rhombohedral CdTl4Sb4Se in #160 by HSE06 hybrid DFT => atomic volume 35.6 Å³ per atom
MgCd2HgSe4 in I-42m, -1.2% biaxial strain in the (001) plane by DFT (PBEsol) => atomic volume 27.6 Å³ per atom
monoclinic Ag3As11 in #8, -2% biaxial strain in the (001) plane by MACE-MPA-0 (machine-learned potential) => atomic volume 25.2 Å³ per atom
BaCu2GeS4 in P3121, at 2 GPa by DFT (PBEsol) => atomic volume 20.4 Å³ per atom [observed: BaCu2GeS4 (P31) at ambient pressure: volume 21.65 Å³/atom (diffraction)]